Calculated properties

At the HSE06 hybrid DFT level, YMgTa2N5 (space group Cmcm) shows a formation energy of -1.33 eV/atom.
At the an optimally tuned hybrid level, magnesium oxide (MgO) (space group Fm-3m) shows a calculated band gap of 8.20 eV. As measured, it has a band gap of 7.77 eV (reflectance).
At the r2SCAN meta-GGA level, the (001) surface of magnesium palladium silicide (MgPd<sub>5</sub>Si) (space group P4/mmm) (remark: on the MgPd side of (001), with the saddle 0.24 eV below the gas) shows a barrier to splitting gaseous H2 in r2SCAN of 0 eV.
At the r²SCAN, averaged at 300 K, over all directions level, magnesium carbide (Mg<sub>2</sub>C<sub>3</sub>) (space group Pnnm) shows a mean hole mass of 1.24 mₑ.
According to r²SCAN, without spin-orbit coupling, over all directions, strontium magnesium arsenide (SrMg<sub>2</sub>As<sub>2</sub>) (space group P-3m1) has an electron effective mass of 0.39 m_e.
According to r2SCAN meta-GGA, iron titanium nitride (FeTiN<sub>2</sub>) (space group Pnma) has a formation energy of -1.01 eV/atom.
At the r2SCAN meta-GGA level, intermetallic Sc<sub>4</sub>Rh<sub>3</sub>Sn (space group P4/mmm) shows a density of 6.94 g/cm³, an energy above competing phases of 47 meV/atom, a cohesive energy of 5.40 eV/atom and a states at Fermi level of 0.32 per eV per atom.
At the r²SCAN+U ΔSCF, scaled to measurement level, yttrium aluminum oxide (Y<sub>3</sub>AlO<sub>6</sub>) (space group Cmc2<sub>1</sub>) shows an estimated energy of Ce³⁺'s lowest 4f-5d absorption of 3.02 eV.
At the r²SCAN+rVV10 level, NaLiSi10O21 (space group P-1) shows a magnetic moment of 0.00 μB/atom.
According to r2SCAN meta-GGA, Ta<sub>2</sub>BSb (space group Cmcm) has a density of 12.93 g/cm³, an energy above competing phases of 167 meV/atom, a cohesive energy of 6.49 eV/atom and a states at Fermi level of 0.26 per eV per atom.
According to HSE06 with spin-orbit coupling where it matters, at 300 K, Al<sub>3</sub>AsTe<sub>3</sub> (space group C222<sub>1</sub>) (carriers: holes) has a density-of-states mass of the holes in HSE06 of 0.52 mₑ.
According to r²SCAN+rVV10, the (001) surface of Ni24Ge7S6 (space group P1) has a surface energy of 0.18 J/m2.
At the r²SCAN+rVV10 level, calcium magnesium selenide (Ca<sub>3</sub>Mg<sub>2</sub>Se<sub>5</sub>) (space group I-4) shows a magnetic moment of 0.00 μB/atom.
According to LDA against the same mixture relaxed again, lead hafnium oxide (PbHfO<sub>3</sub>) (space group Pbam) (compare: mixture) has an energy in LDA above the mixture of its competing phases of 21 meV per atom.
At the DD-RSH-CAM with spin-orbit coupling level, delta-BiB<sub>3</sub>O<sub>6</sub> shows a calculated band gap of 5.48 eV. In experiments on BiB3O6 (C2), the band gap is 4.55 eV (single crystal).
At the DFT (PBEsol) level, calcium yttrium germanide (Ca<sub>5</sub>YGe<sub>3</sub>) (space group Imm2) shows a bulk modulus of 42 GPa.
According to r²SCAN+U, a neutral O vacancy in Mn2TiO6 (space group P42/mnm) (O-rich) has a formation energy of 2.20 eV.
At the r²SCAN+rVV10 level, lithium molybdenum indium phosphide (LiMoIn<sub>26</sub>P<sub>26</sub>) (space group R3m) shows a formation energy of -0.28 eV/atom.
According to QSGW with the vertex, Na<sub>3</sub>Mg<sub>4</sub>CdOF<sub>11</sub> (space group Pm) has a band gap by QSGW with the vertex of 7.72 eV and a least direct gap by QSGW with the vertex of 7.74 eV.
At the G0W0@r²SCAN (with r²SCAN's spin-orbit coupling added) level, CdZnAlAsSe2 (space group P2) shows a calculated least direct gap by G0W0 with spin-orbit coupling of 2.02 eV and a calculated excess of the least direct gap over the band gap by G0W0 with spin-orbit coupling of 0.00 eV.
At the HSEsol level, Ag24BiO4(PO4)7 (space group I23) shows a formation energy of -1.05 eV/atom.
At the r²SCAN+rVV10 level, scandium titanium antimonide (ScTiSb) (space group P4/nmm) shows a density of 5.72 g/cm³, an energy above competing phases of -25 meV/atom, a cohesive energy of 4.81 eV/atom and a states at Fermi level of 0.73 per eV per atom.
According to r2SCAN meta-GGA, niobium palladium telluride (NbPd<sub>3</sub>Te) (space group Amm2) has a largest atomic moment of 0.10 μB, a magnetisation of 0.01 T and a size of the spin polarisation at Fermi level of 4 %.
According to r2SCAN meta-GGA, Ba<sub>3</sub>Cu<sub>2</sub>ScInO<sub>5</sub>Te<sub>2</sub>(100) (space group I4mm) has a surface energy of 0.75 J/m2.
At the r2SCAN meta-GGA level, vanadium oxide (V<sub>3</sub>O) (space group P4<sub>2</sub>/mnm) shows a density of 6.07 g/cm³, an energy above competing phases of 73 meV/atom, a cohesive energy of 5.31 eV/atom and a states at Fermi level of 0.53 per eV per atom.
According to r²SCAN+U+rVV10, La<sub>2</sub>Cu(SeO<sub>3</sub>)<sub>4</sub>(110) (space group P2<sub>1</sub>/c) (remark: perhaps lowered by a distortion) has a surface energy of 0.62 J/m2.
At the r2SCAN meta-GGA level, BaThSc2PtGeN (space group P4/nmm) shows a shear modulus of 36 GPa and a Young's modulus of 91 GPa.
At the r²SCAN+rVV10 level, Nd<sub>6</sub>CuW<sub>2</sub>O<sub>13</sub>Cl<sub>5</sub> (space group P-1) shows a shear modulus of 56 GPa and a Young's modulus of 145 GPa.
According to r2SCAN meta-GGA, Na<sub>5</sub>Nd<sub>4</sub>Au(BO<sub>3</sub>)<sub>6</sub> (space group Cm) has a formation energy of -2.75 eV/atom.
At the r2SCAN meta-GGA level, the (103) surface of tantalum tungsten nickel nitride (Ta<sub>3</sub>WNi<sub>2</sub>N) (space group P4mm) (NSP calculation) shows a surface energy of 2.79 J/m2.
According to r²SCAN+rVV10, La3MgN (space group Pm-3m) has a volume of 27.5 Å³/atom.
At the r²SCAN+U+rVV10 level, Co4Mn9O26 (space group P321) shows a density of 4.55 g/cm³ and an energy above competing phases of 126 meV/atom.